First-principles data

[PBEsol] LiCd₂GaS₄ [I4̄, No. 82]: effective mass of electrons = 0.20 m₀
[LDA] TiNbCo₆ [Fm3̄m, No. 225]: formation energy = -0.32 eV atom⁻¹
[PBEsol] NbNiSi [Imma, No. 74]: DOS within ~0.2 eV of E_F = 0.668 states/eV per atom
[r2SCAN-L] Hf₃IrCu₂Al₃ [P6̄2m, No. 189], at 12 GPa: calculated bandgap energy = 0.00 eV
[r2SCAN+D3(BJ)] Li₂PdBr₆ [R3̄, No. 148]: C13 = 9.07 GPa, C33 = 23.79 GPa, C44 = 6.42 GPa, VRH Poisson's ratio = 0.263
[r2SCAN] URuGa₅ [P4/mmm, No. 123], +2.4% uniaxial strain along [001]: DOS within ~0.4 eV of E_F = 0.502 states/eV per atom, highest spin magnetic moment among all atomic sites = 2.260 μ_B
[HSE06] ZrNiSn half-Heusler: calculated bandgap energy = 0.61 eV; vs lab value: band gap 0.45 eV (half-Heusler, single crystal, optical reflectivity with Kramers-Kronig analysis)
[LDA] ZnWN₂ [P6₃mc, No. 186] (remark: doubtful: it includes the strain energy of another functional's geometry): formation energy = -0.87 eV atom⁻¹
[PBEsol] Co2Mg3 [P-3m1]: mean atomic volume = 16.8 Å³ per atom
[HSE06] Be₂SnPbBi₄ [I4̄, No. 82], on the lattice of Be2SnPbSb4: calculated bandgap energy = 0.00 eV
[SCAN+rVV10] AuIn2SnBi [P3m1]: DOS within ~0.2 eV of E_F = 0.455 states/eV per atom
[optB88-vdW] V₂Ni₃Pd₃ [Fmmm, No. 69]: DOS within ~0.2 eV of E_F = 1.183 states/eV per atom, spin polarization around the Fermi energy = 92.94 %, highest spin magnetic moment among all atomic sites = 1.175 μ_B
[PET-OMat-S (machine-learned potential)] In₃GaBN₅ [R3m, No. 160]: mean atomic volume = 13.2 Å³ per atom
[PBEsol] SrPt₄Sn [F4̄3m, No. 216], on the lattice of SrAu4Sn: DOS within ~0.2 eV of E_F = 0.609 states/eV per atom
[MGGAC] Ge₃NbO₈ [Cmmm, No. 65]: DOS within ~0.4 eV of E_F = 0.150 states/eV per atom
[PBEsol] ordered Sc₄As₀.₅P₀.₅Bi₃ [Immm, No. 71]: calculated bandgap energy = 0.00 eV
[PBEsol] ordered SnS₀.₅Se₀.₅, sheet: lattice parameter a = 4.138 Å, b = 4.224 Å, mean nearest-neighbour distance = 2.626 Å, out-of-plane distance between the outermost atoms = 2.758 Å, d_min(S–first shell) = 2.564 Å, maximum first-shell S–neighbour separation r_max = 2.767 Å
[GAM] Ca₂CdPBi [Cmc2₁, No. 36], -2.25% uniaxial strain along [100], other dimensions held: strain energy = 4.084 meV/atom, longitudinal stress in uniaxial tension (+) or compression (−) = -1.744 GPa
[r2SCAN] Ta₃Co₅ [Cmmm, No. 65]: DOS within ~0.2 eV of E_F = 0.870 states/eV per atom
[LDA] UMo₂ [Cmcm, No. 63]: mean atomic volume = 17.5 Å³ per atom
[BEEF-vdW] Ruddlesden–Popper Sr₃V₂O₇: DOS within ~0.4 eV of E_F = 0.411 states/eV per atom, spin polarization around the Fermi energy = 47.81 %, highest spin magnetic moment among all atomic sites = 0.722 μ_B
[AM05] ordered LiIn₀.₅Ga₀.₅SeTe [P1, No. 1]: effective mass of electrons = 0.15 m₀
[r2SCAN] ScIn3S6 [R-3], +1% biaxial strain in the (10-10) plane: effective mass of electrons = 0.18 m₀
[LDA (VWN)] Hf₄SnC₃ [P6₃/mmc, No. 194]: calculated bandgap energy = 0.00 eV
[PBEsol] Pd6CoAl2 [Fmmm], -2% biaxial strain in the (001) plane: lattice parameter a = 3.906 Å, b = 10.20 Å, c-axis lattice parameter = 12.33 Å, crystal density = 10.16 g cm⁻³, mean nearest-neighbour distance = 2.509 Å, d_min(Al–first shell) = 2.498 Å
[PBEsol+D3] ordered InAs₀.₈₇₅Sb₀.₁₂₅ [P4̄m2, No. 115], +3.6% biaxial strain in the (001) plane: calculated bandgap energy = 0.00 eV
[r2SCAN] ScAgO2 [P63/mmc]: calculated lowest direct band-gap energy E_dir = 3.100 eV
[rev-vdW-DF2] GeSe₂ [P3̄m1, No. 164]: bulk modulus = 34 GPa
[HSE06+D3] C₁₀H₁₀O₄Te₂ [P1̄, No. 2]: calculated bandgap energy = 3.41 eV
[PBEsol] Ca2PtAu [Amm2], +1.2% uniaxial strain along [100]: mean atomic volume = 23.3 Å³ per atom
[PBEsol] VSn₃S₆Se₂ [C2, No. 5]: net spin moment = 0.08 μ_B/atom
[PBEsol] ilmenite-type ZnTiO3 [R-3], R-3 order with 25% unlike pairs: mean atomic volume = 10.3 Å³ per atom